First-principles data

Formula & Space group & System & measured & Theory & Remark & Magnetic moment [μB/atom] \\
\hline
VOCl & Pmmn & -0.8% biaxial strain in the (001) plane & - & DFT (LDA) & - & 0.7 \\
Mn2OS & R-3m & spins ferromagnetic & - & DFT (PBEsol) & - & 2.0 \\
Cl6 Ir1 Ru1 & - & nanosheet, uniaxially strained by +2% along a shortest lattice vector, transverse dimensions unchanged & - & hybrid DFT (HSE06) & - & 0.1 \\
rhombohedral Mg1 Ni1 O6 Ti2 & No. 146 & biaxial ε_∥ = +2%, (0001) plane & - & DFT (PBEsol) & - & 0.2 \\
cubic F3 Ni1 Rb1 & No. 221 & - & F3 Ni1 Rb1 (P63/mmc): net moment 0.151 μB/atom (at 4.2 K, from the saturation magnetisation, on a single crystal) & LAK & - & 0.0 \\
orthorhombic Fe2 Pd1 Pt1 & No. 47 & - & - & SCAN & - & 1.7 \\
trigonal Cd1 Ni3 O8 Zn4 & No. 156 & - & - & DFT (r2SCAN) & - & 0.4 \\
orthorhombic Fe1 Sb2 & No. 58 & - & - & DFT (PBEsol) & - & 0.3 \\
VPd3Ni2SiGe2 & Pm & +2.4% biaxial strain in the (001) plane & - & DFT (PBE) & - & 0.1 \\
FeNi2TeO6 & R3 & +2% biaxial strain in the (0001) plane, other dimensions held & - & DFT (PBE) & not the ground state; doubtful & 0.8 \\
tetragonal Al1 Co6 In1 N2 & No. 123 & - & - & DFT (PBE) & - & 0.5 \\
CsCl-type MnPd & - & - & - & BLYP & not the ground state & 2.2 \\